Computed values

Q: What does r2SCAN+SOC give for Cd$_4$HgZnSe$_6$ (P3m1)?
A: The calculated bandgap energy is 0.5 eV.

Task: estimate the HSEsol result for NiAlGe (F-43m) (uniaxial strain ε = +1.6% along [110]).
Answer: calculated bandgap energy 0.0 eV

Task: estimate the HISS result for AgIn$_2$SnBi (P3m1).
Answer: calculated bandgap energy 0.0 eV

Task: estimate the HISS result for LaIn2Al2 (I4/mmm).
Answer: calculated bandgap energy 0.0 eV

Task: estimate the HSE06 result for Rb$_2$LiYF$_6$ (Fm-3m).
Answer: calculated bandgap energy 9.2 eV

Task: estimate the HSE12s result for Ba$_2$CaScSb$_2$ (P-4m2).
Answer: calculated bandgap energy 0.0 eV

Task: estimate the PBEsol+DMFT result for KLi$_2$VSe$_4$ (I-42m).
Answer: calculated bandgap energy 0.9 eV

Q: What does AM05 give for MoSi (Cmcm)?
A: The calculated bandgap energy is 0.0 eV.

Task: estimate the HSE12 result for CdHgSeTe (R3m) (+2% biaxial strain in the (0001) plane).
Answer: calculated bandgap energy 0.5 eV

Task: estimate the HSEsol result for CdZn$_2$Se$_3$ (P31m).
Answer: calculated bandgap energy 1.8 eV

Task: estimate the HSE06 result for Al$_2$BiSbO$_8$ (Cmmm) (in the unit cell of Sc$_2$BiSbO$_8$).
Answer: calculated bandgap energy 0.9 eV

As measured, ZnGeP2 (I-42d) has a band gap of 2.05 eV (experimental pseudodirect gap quoted from Landolt-Börnstein).
Q: What does HSE12 give for chalcopyrite-type ZnGeP$_2$?
A: The calculated bandgap energy is 2.1 eV.

Task: estimate the HSE06+D3(BJ) result for NbOCl$_2$Br (C2/m) (at 2 GPa).
Answer: calculated bandgap energy 3.2 eV

Q: What does HISS give for BaLaPd6Au4 (Immm)?
A: The calculated bandgap energy is 0.0 eV.

Q: What does revTPSS give for Fr$_2$RbH$_3$ (I4/mmm)?
A: The calculated bandgap energy is 2.6 eV.

Task: estimate the B3LYP result for YCuSnSe$_2$S (Cc).
Answer: calculated bandgap energy 2.5 eV

Q: What does evGW@r2SCAN give for Li2ZnPbO4 (I-42m)?
A: The calculated bandgap energy is 3.1 eV.

Task: estimate the rev-vdW-DF2 result for Pt6Zn2N (Fm-3m) (on the lattice of Ni6Zn2N).
Answer: calculated bandgap energy 0.0 eV

Task: estimate the r2SCAN result for BaSrAu$_4$Ag$_2$Zn$_4$ (C2/m).
Answer: calculated bandgap energy 0.0 eV

Task: estimate the HSE06+D3(BJ) result for HfTi2S6 (P-31m) (-1% biaxial strain in the (0001) plane).
Answer: calculated bandgap energy 0.7 eV

Q: What does HSE06 give for Y$_2$ZrAl$_6$ (P6/mmm)?
A: The calculated bandgap energy is 0.0 eV.

Task: estimate the rSCAN result for AlB$_2$P$_2$As (Imm2) (at 7.5 GPa).
Answer: calculated bandgap energy 0.4 eV

Q: What does PBEsol give for AlInGa2Sb3As (Cm) (remark: doubtful: the gap is so narrow that the bands may be crossed or inverted)?
A: The calculated bandgap energy is 0.1 eV.

Experiment gives TiS2 (P-3m1) an optical gap of 0.7 eV (C6, 298 K, Ti1+xS2, x near 0).
Task: estimate the r2SCAN+D3(BJ) result for 1T-TiS$_2$ (remark: doubtful: the gap is so narrow that the bands may be crossed or inverted).
Answer: calculated bandgap energy 0.1 eV

Q: What does HSEsol give for CaCo$_2$Si$_2$ (I4/mmm) (in the unit cell of CaAg$_2$Si$_2$)?
A: The calculated bandgap energy is 0.0 eV.

Task: estimate the HSE06 result for ErTeF (P4/nmm).
Answer: calculated bandgap energy 0.0 eV

Q: What does HSE06 give for InGa$_4$Al$_3$Sb$_8$ (R3m)?
A: The calculated bandgap energy is 0.8 eV.

Q: What does r2SCAN give for FrAgHgS$_2$ (I-4m2)?
A: The calculated bandgap energy is 0.6 eV.

Task: estimate the vdW-DF-cx result for Ga5In3P8 (P3m1).
Answer: calculated bandgap energy 0.7 eV

Task: estimate the GW (G₀W₀@PBEsol) result for Ba$_4$Sn$_3$O$_{10}$ (I4/mmm).
Answer: calculated bandgap energy 2.9 eV

Q: What does r2SCAN give for Ga$_2$AlP$_3$ (P3m1) (+1% isotropic strain within the (0001) plane)?
A: The calculated bandgap energy is 1.8 eV.

Experiment gives Ga0.8In0.2As (alloy, F-43m) a band gap of 1.13 eV (film, 300 K, direct; epitaxial single crystal on (100) GaAs, n = 1e17-1e18 cm-3, electroreflectance).
Q: What does HSE06 give for InGa$_4$As$_5$ (I-4m2) (in the unit cell of InGa$_4$P$_5$)?
A: The calculated bandgap energy is 1.7 eV.